Calculated properties

Compound, Symmetry, Case, Functional, Result, expt.
Zn₃Ag₃Ge₂, Pmm2, "(001) biaxial strain, ε = +0.8%", DFT (r2SCAN), unit cell dimension a 4.639 Å; lattice parameter b 5.835 Å; lattice constant c 4.912 Å; theoretical density 8.305 g/cm³; average nearest-neighbor distance 2.778 Å; min. Zn–1NN distance 2.766 Å, -
LiSbZr₂O₆, P4/mmm, -, DFT (PBE), "calculated direct gap Eg,dir 2.022 eV", -
FeCoPtNi5, P4/mmm, -, EAM (force field), cell volume per atom 11.2 Å³ per atom, -
V₄CaCs₂O₁₂, P4/mmm, -, DFT (r2SCAN), formation energy per atom -2.71 eV/atom, -
ordered NaTa₀.₅Nb₀.₅O₃, R3, "under uniaxial strain of +1% in the [0001] direction, other dimensions fixed", DFT (PBEsol), electron effective mass 0.74 m_0, -
Au₂PdPt, P2/m, uniaxial [100] strain of +0.75%, DFT (PBEsol), cell volume per atom 15.8 Å³ per atom, -
ordered PbS₀.₆Te₀.₄, R-3m, "(0001) biaxial strain, ε = +1.6%", DFT (PBEsol), cell volume per atom 29.0 Å³ per atom, -
Mn₃C (trimanganese carbide), Pnma, -, DFT (r2SCAN), theoretical density 8.212 g/cm³; average nearest-neighbor distance 1.955 Å; unit cell dimension a 4.897 Å; lattice parameter b 6.623 Å; lattice constant c 4.410 Å; ⟨d⟩ from the Mn site to its 2 NNs 1.971 Å, "density = 7.53 g/cm³ (X-ray), a = 5.08, b = 6.772, c = 4.53 Å (experimental cell quoted in Table S5, on the paper's own axes)"